PET-OMat-S (machine-learned potential) predicts that Ba₂BiTaO₆ (R3̄, #148) (-2.4% uniaxial strain along [11-20]) (remark: doubtful: the cells may differ in a second way, such as a distortion that only some of them made, so their differences needn't come from the stated change) has a volume of 16.1 Å³/atom.

SCAN0 predicts that CH₄N₂Se (P2₁/c, #14) (on the lattice of CH4N2S) has a calculated band gap of 5.78 eV.

HSE06+D3(BJ) gives 1T-TiTe₂ (+1% uniaxial strain along [11-20]) a volume of 24.6 Å³/atom. In the lab, unstrained TiTe2 (P-3m1) shows a volume of 26.76 Å³/atom (diffraction).

PBEsol+DMFT predicts that Pd₅ZnBi (P4/mmm, #123) (+1% biaxial strain in the (001) plane) has a largest lasting moment of a d shell in the paramagnet of 0.016 μB, a largest instantaneous moment of a d shell of 0.606 μB and a mass enhancement of the quasiparticles of 1.024.

SCAN gives Ni2SSe (I-4m2) a density of states within about 0.4 eV of the Fermi level of 0.575 states/eV per atom.

DFT-r2SCAN gives Mo2RuNiSi2 (F-43m) a net magnetic moment of 0.32 μB/atom.

r²SCAN+D3(BJ) predicts that 1T-HfSe₂ (P3̄m1, #164) (-1.5% uniaxial strain along [0001]) has a hole mass (harmonic mean over directions) of 0.495 m_e, an energy relative to the unstrained cell of 0.783 meV/atom and a uniaxial stress, positive in tension of -0.615 GPa.

DFT-PBEsol gives 36H-SiC (P3m1) (+0.5% biaxial strain in the (0001) plane) (remark: without LO-TO splitting) a highest zone-center phonon frequency of 944 cm-1. In experiments on unstrained SiC (3C (zinc blende), F-43m), the highest zone-centre phonon is 797.5 cm⁻¹ (292 K, FTIR reflectance).

TM gives Au₆In₅ (C2/m, #12) (-4.5% uniaxial strain along [100]) (remark: doubtful: it relaxed to a cell whose proportions differ from the given one's by over 8%) a volume of 20.1 Å³/atom.

DFT-r2SCAN predicts that RbLa₂TlSe₄ (P6̄m2, #187) has a volume of 33.3 Å³/atom.

evGW0@PBEsol predicts that C₁₄H₄Se₁₂ (P1̄, #2) (on the lattice of C14H4S12) has a calculated smallest direct gap of 1.764 eV.

HISS gives Cu₂Cr₃TaS₈ (R3̄m, #166) (spins 120° order) a largest spin moment on one atom of 2.748 μB and an energy relative to the parallel start of 32.15 meV per Cr atom.

AM05 predicts that Sr₄MgZn₃Ge₄ (Imm2, #44) has a volume of 24.7 Å³/atom.

DFT-HSE06 predicts that PbCdSnTe₃ (P3m1, #156) (remark: doubtful) has a calculated smallest direct gap of 0.926 eV.

DFT-r2SCAN predicts that L12 CoPt₃ has a net magnetic moment of 0.73 μB/atom. In experiments on CoPt3 (Pm-3m), the saturation moment per atom is 0.7 μB.

evGW@r²SCAN gives KIrTe₂ (R3̄m, #166) a calculated band gap of 1.59 eV.

DFT-r2SCAN predicts that Y₂Ag₂ZrTiS₈ (C2/m, #12) has a formation energy of -1.61 eV/atom.

rev-vdW-DF2 predicts that Nb₂SnMoSe₈ (Pmm2, #25) has a formation energy of -0.54 eV/atom.

MS0 predicts that Nb5Mo (P-3m1) has a volume of 17.3 Å³/atom.

DFT-r2SCAN predicts that Ga₂Al₂B₃As₇ (R3m, #160) (at 5 GPa) has a volume of 17.9 Å³/atom.

DFT-HSE06 predicts that Pb3Ge2Sn (I-4m2) (-2.25% biaxial strain in the (001) plane, other dimensions held) has a density of states within about 0.2 eV of the Fermi level of 0.167 states/eV per atom.

PET-OMAD-S+D3(BJ) (machine-learned potential) predicts that LiYBr₄ (P2/m, #10) has a bulk modulus of 20 GPa.

DFT-PBEsol predicts that EuCu₂Ga₂ (P4/nmm, #129) (remark: without LO-TO splitting) has a highest zone-center phonon frequency of 223 cm-1.

GFN1-xTB (tight binding) gives B₄SbAsP₂ (Pm, #6) (+1.5% shear strain between [010] and [001]) a calculated band gap of 1.58 eV.